Simulation summary

rhombohedral Na$_{5}$F$_{3}$Cl$_{2}$ in R-3m (P = 3 GPa) was studied in DFT-PBEsol, where its average volume per atom equals 15 A^3/atom.
orthorhombic Sn$_{2}$LaKO$_{6}$ in Amm2 (P = 4 GPa) was studied in SevenNet-0+D3(BJ) (machine-learned potential), where its average volume per atom equals 13 A^3/atom.
Within DFT-PBE, hexagonal CrSi$_{2}$ ((0001) plane strained biaxially by -2.25%) is found to have an average volume per atom of 12 A^3/atom. As measured, unstrained CrSi2 (P6422) has a volume of 12.02 Å³/atom (diffraction).
Within GFN1-xTB (tight binding), Mo2SSe3 in P3m1 (+2% biaxial strain in the (0001) plane) (remark: doubtful: it relaxed to a cell whose proportions differ from the given one's by over 8%) is found to have an average volume per atom of 20 A^3/atom.
matlockite (PbFCl) in P4/nmm was studied in PW91, where its average volume per atom equals 21 A^3/atom. As measured, PbFCl (P4/nmm) has a volume of 20.40 Å³/atom (diffraction).
NbAs in I41md was studied in DFT-PBEsol, where its average volume per atom equals 17 A^3/atom. In the lab, it shows a volume of 17.39 Å³/atom (diffraction).
tetragonal Pd$_{2}$CaGe$_{2}$ in I4/mmm was studied in DFT-PBEsol, where its average volume per atom equals 18 A^3/atom.
LaY2ScO6 in R3 (-1% uniaxial strain along [11-20]) was studied in DFT (LDA), where its average volume per atom equals 14 A^3/atom.
monoclinic Ni$_{3}$PdGeSi$_{3}$ in Pm ((100) plane strained biaxially by -0.75%) was studied in PET-OMat-S (machine-learned potential), where its average volume per atom equals 13 A^3/atom.
cubic BiPtRhLi in F-43m (P = 6 GPa) was studied in DFT-PBE, where its average volume per atom equals 16 A^3/atom.
orthorhombic Hf$_{3}$SiO$_{8}$ in Cmmm (ordered Pmmn structure) was studied in DFT-PBE, where its average volume per atom equals 12 A^3/atom.
orthorhombic ordered Sr$_{0.5}$Ca$_{0.5}$TaO$_{3}$ in Imm2 was studied in DFT (r2SCAN), where its average volume per atom equals 13 A^3/atom.
Within MACE-MPA-0+D3(BJ) (machine-learned potential), rhombohedral SnBi$_{2}$CaO$_{6}$ in R-3 is found to have an average volume per atom of 15 A^3/atom.
MoSe2 in P21/m was studied in r2SCAN+D3(BJ), where its average volume per atom equals 21 A^3/atom.
Within SevenNet-l3i5 (machine-learned potential), BaNiO3-type TiBaS$_{3}$ is found to have an average volume per atom of 23 A^3/atom. When TiBaS3 (P63/mmc) is measured, the volume is 22.92 Å³/atom (diffraction).
rutile GeO$_{2}$ in P4$_{2}$/mnm (P = 15 GPa) was studied in rigid-ion Morse (force field), where its average volume per atom equals 9 A^3/atom. As measured, GeO2 (P42/mnm) at ambient pressure has a volume of 9.23 Å³/atom (diffraction).